DFT results

Compound	Space group	Method	V/N [A^3/atom]	measured
CdLi₂SiTe₄	C2/m, monoclinic	HSE06+D3	26.2	-
TaIn₃O₇	P1̄, triclinic	DFT (r2SCAN)	12.3	-
CuHf3V8O24	P-1	hybrid DFT (HSE06)	13.4	-
Au7Al16As	Fm-3m	DFT (r2SCAN)	18.2	-
Zn	P6₃/mmc, hexagonal	DFT (r2SCAN)	14.7	-
SnCuCsS₃	P4/mcc, tetragonal	hybrid DFT (HSE06)	32.3	-
Ba₂LaC₃O₉F	P2₁/m, monoclinic	DFT (r2SCAN)	13.7	volume 13.68 Å³/atom (diffraction)
ZnRhBa₂	P6₃/mmc, hexagonal	r²SCAN+rVV10	35.0	-
BiAg₂Ba₇	Cmc2₁, orthorhombic	r²SCAN+rVV10	46.6	-
Ga₂Hg₅Se₈	I4̄m2, tetragonal	hybrid DFT (HSE06)	27.8	-
Ti₉N₇	C2/m, monoclinic	DFT (r2SCAN)	10.6	-
SiS₄	P4̄c2, tetragonal	DFT (r2SCAN)	39.0	-
Sr6Zr3O10S2	P21/c	DFT (r2SCAN)	16.9	-
Rb2Ge2O3	I213	DFT (r2SCAN)	20.3	-
Cu₄Ni₁₅Fe	P4/n, tetragonal	DFT (r2SCAN)	10.8	-
LaMgSn	Pnma	DFT (r2SCAN)	28.4	-
Ti₆Mg₂₂O₂₇	P1̄, triclinic	DFT (r2SCAN)	9.5	-
wurtzite SiC	-	DFT (r2SCAN)	10.3	volume 10.34 Å³/atom (diffraction)
MgLiB₁₅C₃N₁₂	P3̄, trigonal	DFT (r2SCAN)	9.4	-
Ge15P8Te4	Pm-3n	DFT-PBEsol	20.4	-
SnIrRuMn	F4̄3m, cubic	DFT (r2SCAN)	15.2	-
Al₄ZrC₄	P3̄m1, trigonal	hybrid DFT (HSE06)	11.7	-
AlZnMgLiS₄	Pc, monoclinic	DFT (r2SCAN)	20.4	-
W₃Ta₃Ga₂N₉	P31m, trigonal	DFT (r2SCAN)	13.3	-
BiAsO₃	P2₁2₁2₁, orthorhombic	DFT (r2SCAN)	15.3	-
Ga7P7H3Cl3	Cm	r²SCAN+rVV10	19.7	-
KBa3Sn2TaO10	P4/mmm	DFT (r2SCAN)	14.8	-
BaRa₂K₂O₄	R3̄m, rhombohedral	HSEsol	21.5	-
Li₆NaRbSi₈O₂₀	P1, triclinic	r²SCAN+rVV10	13.0	-
Sc₂YGe₆SbTe₁₂	C2/m, monoclinic	DFT (r2SCAN)	30.5	-
InDyTe₂	R3̄m, rhombohedral	r²SCAN+rVV10	33.0	-
TeClF₅	P1, triclinic	r²SCAN+rVV10	16.8	-